First-principles data

## triclinic BiTaO<sub>4</sub> in P-1, substitutional Sr on the Ta site (site 1 of 2), on 1 of 4 sublattice sites
MS0 results
calculated widest band gap in the vicinity of the Fermi level: 1.555 eV
calculated electronic gap between occupied and empty levels: 0.383 eV
lab value: undoped BiTaO4 (P-1): band gap 2.77 eV (powder, UV-visible diffuse reflectance)

## tetragonal ZrNb<sub>3</sub>C<sub>2</sub>N<sub>2</sub>(1 1 0) surface in P4/mmm, slab thickness = 11.1 Å
PBEsol results
calculated E<sub>gap</sub>: 0.00 eV

## TiPd4 in I4/m, (110) surface, 13.1 Å film
r2SCAN results
surface energy: 1.79 J/m2

## rhombohedral KLaSSe in R3m
PBEsol results
hole conductivity effective mass (directional harmonic mean): 0.717 m_e
G<sub>VRH</sub>: 22.02 GPa
aggregate Young's modulus Y (VRH): 55.15 GPa
C<sub>11</sub>: 77.15 GPa
C<sub>12</sub>: 23.69 GPa

## cubic AlNbO<sub>4</sub> in F-43m, neutral vacancy on the Nb sublattice, periodic cell with 24 atoms
HSE06 results
net μ<sub>spin</sub> per cell: 5 μ_B

## SrPt2ZnGe in I-4m2, (100) surface, 8.7 Å film
HISS results
calculated E<sub>gap</sub>: 0.00 eV

## triclinic RbCdGeAs<sub>2</sub>(0 1 0) surface in P-1, slab thickness = 15.6 Å
LDA results
electron affinity: 3.14 eV

## Mn2Pt9Sn in P4/mmm
LDA results
density of states within about 0.4 eV of the Fermi energy: 0.757 states/eV per atom
spin polarisation near the Fermi level: 30.66 %
largest on-site spin moment: 3.578 μ_B

## monoclinic Sr<sub>2</sub>ScZrO<sub>6</sub>(0 1 0) surface in P2<sub>1</sub>/c, slab thickness = 5.8 Å
r2SCAN results
work function φ: 5.80 eV

## monoclinic Sc<sub>6</sub>As<sub>3</sub>SeS<sub>2</sub> in C2/m, neutral Sc-on-As antisite defect (site 2 of 2), periodic cell with 36 atoms
r2SCAN results
avg. 1NN radial relaxation around the defect (+ outward, − inward): 0.176 Å
greatest distance moved by any host atom: 0.512 Å

## orthorhombic Pt<sub>3</sub>Ni<sub>4</sub> in Immm
PBEsol+DMFT results
calculated E<sub>gap</sub>: 0.00 eV

## monoclinic BiSbSTe<sub>2</sub> in Cm, two-dimensional crystal, 1L nanosheet
HSE06@PBE results
remark: doubtful
VBM depth below vacuum: 5.30 eV

## tetragonal PuRu<sub>2</sub>Si<sub>2</sub> in I4/mmm
mBEEF results
density of states within about 0.2 eV of the Fermi energy: 1.428 states/eV per atom
spin polarisation near the Fermi level: 61.71 %
largest on-site spin moment: 5.204 μ_B

## orthorhombic ordered Mg<sub>0.25</sub>Hg<sub>0.75</sub>Te in Pmn2<sub>1</sub>, neutral vacancy on the Te sublattice (site 3 of 3), periodic cell with 32 atoms
r2SCAN0 results
calculated widest band gap in the vicinity of the Fermi level: 2.085 eV
calculated electronic gap between occupied and empty levels: 2.085 eV

## NaICl2 in P63/mmc
r2SCAN results
ΔH<sub>f</sub>: -1.19 eV per atom

## tetragonal Ti<sub>2</sub>MoNi in P4/mmm
r2SCAN results
ΔH<sub>f</sub>: -0.26 eV per atom

## monoclinic ordered In<sub>0.5</sub>Ga<sub>0.5</sub>Se<sub>0.125</sub>Te<sub>0.875</sub> in Pm, neutral Se-on-Ga antisite defect (site 3 of 4), supercell size: 32 atoms, reference: pure elements
r2SCAN+D3(BJ) results
formation energy E<sub>f</sub>: 1.82 eV

## YNb2B6 in P6/mmm
HISS results
density of states within about 0.2 eV of the Fermi energy: 0.197 states/eV per atom

## CsAg3Br6 in P1, neutral Br vacancy (site 6 of 6), 30-atom cell, from the pure elements
r2SCAN+D3(BJ)-ATM results
formation energy E<sub>f</sub>: 0.60 eV

## tetragonal VPt<sub>4</sub>Ni<sub>3</sub> in I4/mmm, neutral O in an interstitial position, supercell size: 32 atoms, reference: pure elements
r2SCAN results
remark: doubtful
formation energy E<sub>f</sub>: 0.49 eV

## tetragonal Y<sub>5</sub>RhAu<sub>4</sub>(1 1 0) surface in P4/mmm, slab thickness = 9.9 Å
r2SCAN+D3(BJ)+SOC results
remark: doubtful: it includes the strain energy of another functional's geometry
surface energy: 1.32 J/m2

## monoclinic V<sub>2</sub>IrCoGe<sub>2</sub> in Pm, substitutional Pd on the Ir site (site 3 of 4), on 1 of 8 sublattice sites
r2SCAN+rVV10 results
substitutional energy: 1.19 eV

## tetragonal AgSn<sub>4</sub>(1 0 1) surface in P4/nbm, slab thickness = 4.4 Å
HSE06 results
calculated E<sub>gap</sub>: 0.00 eV

## trigonal RbKTeF<sub>6</sub> in P3
r2SCAN results
calculated widest band gap in the vicinity of the Fermi level: 5.247 eV
calculated electronic gap between occupied and empty levels: 5.247 eV